First-principles data

When Zn5SSe3Te (space group Imm2, orthorhombic) ((001)-plane biaxial strain: +3%) is calculated with mBJ, the CBM effective mass is 0.20 m_0.
We ran RPBE on the niobium vanadium nitride Nb5VN3 (space group Cm, monoclinic) ((001)-plane biaxial strain: +0.75%) and found that its density of states within about 0.2 eV of the Fermi energy is 0.462 states/eV per atom.
When Ge3Si7 (space group Cm, monoclinic) ((100)-plane biaxial strain: +2%) is calculated with PBE0@PBE, the calculated smallest valence-to-conduction band gap at the same k-point is 2.071 eV.
When HfSnO4 (space group P2/c) (-3.6% biaxial strain in the (010) plane, other dimensions held) is calculated with HSE06@PBE, the calculated smallest valence-to-conduction band gap at the same k-point is 5.570 eV.
When the gallium aluminum arsenide GaAlAs2 (space group P3m1, trigonal) (under 0.5 GPa pressure) is calculated with HSE06@PBE, the calculated electronic band gap is 1.3 eV.
When 33R-SiC (uniaxial [1-100] strain of +1%, laterally clamped) is calculated with PET-MAD-S 1.6+D3(BJ) (machine-learned potential), the energy difference ΔE with respect to the unstrained lattice is 1.492 meV/atom and the uniaxial normal stress (compression negative) is 4.576 GPa.
We ran HSE06@PBE on defect chalcopyrite CdGa2Se4 (space group I-4) and found that its calculated smallest valence-to-conduction band gap at the same k-point is 2.106 eV. In experiments on it, the smallest direct gap is 2.41 eV (direct, optical absorption).
When the rubidium palladium chloride Rb2PdCl6 (space group Fm-3m, cubic) (in the unit cell of Cs2PdCl6) is calculated with GGA-PBE, the mean NN distance is 2.659 angstrom and the average distance from the Rb site to its 12 nearest neighbors is 3.740 angstrom.
We ran PET-MAD-S 1.6 (machine-learned potential) on Hf5SiN8 (space group I-4, tetragonal) (remark: without LO-TO splitting) and found that its highest phonon wavenumber at q = 0 (without LO–TO splitting) is 807 cm-1.
We ran PET-OMat-S (machine-learned potential) on Co3NiPt4 (space group Im-3m) and found that its cell volume per atom is 14 A^3/atom.
When a 2D slab of Ga4TeSeS2 (in-plane strain: +4%, biaxial) is calculated with PBE0@PBE (remark: doubtful), the VBM depth below vacuum is 6.8 eV.
We ran r²SCAN on the tin silicide Sn3Si (space group R3m, rhombohedral) (remark: doubtful) and found that its density of states within about 0.2 eV of the Fermi energy is 0.035 states/eV per atom.
When Ag3BS3 (space group R-3c, rhombohedral) is calculated with SevenNet-0 (machine-learned potential) (remark: doubtful: it relaxed to a cell whose proportions differ from the given one's by over 8%), the cell volume per atom is 21 A^3/atom.
When the palladium cadmium arsenide Pd5CdAs (space group P4/mmm, tetragonal) is calculated with GGA-PBE, the a is 4.050 angstrom, the unit-cell parameter c is 7.087 angstrom, the crystallographic density Dx is 10.28 g cm⁻³, the mean NN distance is 2.612 angstrom, the shortest Pd–neighbor distance in the first coordination shell is 2.511 angstrom and the maximum distance from Pd to its first-shell neighbors is 2.887 angstrom. Measurements on it find a = 3.976, c = 6.987 Å (powder XRD).
When Sn5Si6 (space group C2/c) is calculated with LDA (VWN), the calculated electronic band gap is 0.0 eV.
We ran GGA-PBE on Na2ClBr (space group R-3m, rhombohedral) and found that its static relative permittivity is 7.
When half-Heusler YNiBi (space group F-43m) is calculated with GGA-PBE, the calculated smallest valence-to-conduction band gap at the same k-point is 0.779 eV.
When KO3Cl (space group Pnma) (+4.5% shear strain between [001] and [100]) is calculated with LDA (remark: doubtful), the hole effective mass mh* harmonically averaged over directions is 7.999 m_0.
When the Fe-Co-Pt-Ni compound Fe3CoPt3Ni5 (space group Pmm2, orthorhombic) is calculated with EAM (force field), the bulk modulus B0 is 188 GPa.
When FePt3Co2 (space group Pmmm) is calculated with MACE-MPA-0 (machine-learned potential) (remark: without LO-TO splitting), the highest phonon wavenumber at q = 0 (without LO–TO splitting) is 210 cm-1.
When B3P2Sb (space group P3m1) is calculated with GGA-PBE, the cell volume per atom is 14 A^3/atom.
When MgCdCu4Si2Se8 (space group Pm) (-2% biaxial strain in the (001) plane) is calculated with CHGNet 0.3.0 (machine-learned potential), the cell volume per atom is 23 A^3/atom.
When the potassium magnesium iron fluoride K4MgFe3F12 (space group Cmmm, orthorhombic) is calculated with PBE+U, the a is 8.387 angstrom, the unit-cell parameter b is 16.61 angstrom and the unit-cell parameter c is 4.126 angstrom.
When a 2D slab of In4TeSeS2 is calculated with GGA-PBEsol (remark: doubtful), the VBM depth below vacuum is 5.6 eV.
When Si7C (space group Amm2) (-2.4% biaxial strain in the (001) plane) is calculated with GGA-PBEsol, the density of states within about 0.2 eV of the Fermi energy is 0.095 states/eV per atom.
When the scandium vanadium carbide ScVC2 (space group R-3m, rhombohedral) ((0001)-plane biaxial strain: +0.75%) is calculated with LDA, the calculated electronic band gap is 0.0 eV.
When the tungsten molybdenum selenide WMo3Se8 (space group Pm, monoclinic) is calculated with MACE-MPA-0 (machine-learned potential) (remark: doubtful: it includes the strain energy of another functional's geometry), the formation energy is -0.5 eV atom⁻¹.
We ran GGA-PBE on Si2GeO6 (space group C2, monoclinic) ((010)-plane biaxial strain: -1.6%) and found that its maximum distance from O to its first-shell neighbors is 1.754 angstrom and its ε⊥ (normal to the (010) plane) is 0.624 %.
When Au3Sn (space group P-6m2) is calculated with AM05, the cell volume per atom is 19 A^3/atom.
We ran PW91 on zinc-blende CdTe (space group F-43m) (+1.6% uniaxial strain along [001]) (remark: without LO-TO splitting) and found that its highest phonon wavenumber at q = 0 (without LO–TO splitting) is 131 cm-1. As measured, unstrained CdTe (F-43m) has a highest zone-centre phonon of 141 cm⁻¹ (Raman scattering).
We ran MACE-MPA-0 (machine-learned potential) on Ni3Au3Sn2 (space group Pm) and found that its wavenumber of the lowest-lying optical phonon at the Brillouin zone centre (negative if imaginary) is 27.06 cm-1.
When zinc-blende GaN (space group F-43m, cubic) is calculated with PET-OMat-S (machine-learned potential), the formation energy is -0.5 eV atom⁻¹. Measurements on GaN (P63mc) find a formation enthalpy of -160 kJ/mol.